HfZrSe₄ (I4̄m2, #119), (001) in-plane biaxial strain of +0.75% | MS2 (remark: doubtful: the gap is so narrow that the bands may be crossed or inverted) | computed band gap: 0.11 eV
BeCd₂ZnSe₄ (Pm, #6) | PBE+D3 | mean electron effective mass: 0.11 m_e
Y₂Ga₂AlN₅ (I4mm, #107) | PBEsol | computed band gap: 0.32 eV
Fe₃Co₃Mg₂C₂ (P4mm, #99) | PET-OMat-S (machine-learned potential) | volume: 10.9 Å³/atom
SrPbHf₂O₆ (P4/mmm, #123) | PBEsol (remark: doubtful) | mean electron effective mass: 0.46 m_e
Sn₂SiGe₃ (Imm2, #44) | PBEsol | density of states within about 0.2 eV of the Fermi level: 0.059 states/eV per atom
Li₂TaSbO₆ (R3, #146) | PBEsol | static dielectric constant: 23.3
Cu₂In₂SSe₃ (C2, #5) | HSE06 | computed band gap: 0.79 eV; vs expt.: CuInS0.5Se1.5 (alloy, I-42d): band gap 1.0 eV (film, spray pyrolysis)
TaN (P63/mmc) | PBE | volume: 10.9 Å³/atom; vs expt.: TaN (P6/mmm): volume 11.31 Å³/atom (diffraction)
BaS (Fm-3m), on the lattice of PbS | PBEsol | Poisson's ratio (Hill average): 0.361
Ag₂CrOF₄ (Cmc2₁, #36) | r²SCAN | net magnetic moment: 0.25 μB/atom
TaP (P63/mmc) | MACE-MPA-0 (machine-learned potential) | formation energy: -0.85 eV/atom
Pb2SrTi3O9 (Amm2) | SevenNet-0 (machine-learned potential) | volume: 12.7 Å³/atom
CaLi₂Si₂ (I4/mmm, #139), P = 6 GPa | PBE | volume: 17.4 Å³/atom
ZrGe₂SiO₈ (Cmmm, #65) | PBEsol | lowest optical phonon at the zone centre (negative if imaginary): -67.22 cm⁻¹ | mean electronic relative permittivity: 4.535 | long-wavelength refractive index (mean over directions): 2.130
CoNiGe₂ (Pmc2₁, #26), -0.5% [010] uniaxial strain | LDA | density of states within about 0.2 eV of the Fermi level: 0.336 states/eV per atom | energy relative to the unstrained cell: 0.128 meV/atom | uniaxial stress, positive in tension: -0.761 GPa
BVC₂ (R3m, #160) | MACE-MPA-0 (machine-learned potential) | formation energy: 0.35 eV/atom
ZnSnO3 (R3c) | PET-OMAD-S (machine-learned potential) | volume: 11.3 Å³/atom
Lu₂TaNbO₈ (P2, #3) | MACE-MPA-0 (machine-learned potential) | bulk modulus: 112 GPa
AuSbSSe (R3m, #160), P = 3 GPa | PBE+D3 | computed band gap: 0.34 eV
TaNbTiN3 (Amm2) | PBEsol | formation energy: -1.44 eV/atom
CuGe₃Te₄ (Cmmm, #65), P = 6 GPa | WC | density of states within about 0.2 eV of the Fermi level: 0.363 states/eV per atom
TiSiC2 (R3m) | PBEsol | shear modulus (Hill average): 64.03 GPa | Young's modulus (Hill average): 172.7 GPa | elastic constant C11: 349.2 GPa | elastic constant C12: 113.5 GPa | elastic constant C13: 102.2 GPa
RbInClBr (P4mm, #99) | PBE (remark: doubtful: it includes the strain energy of another functional's geometry) | formation energy: -1.34 eV/atom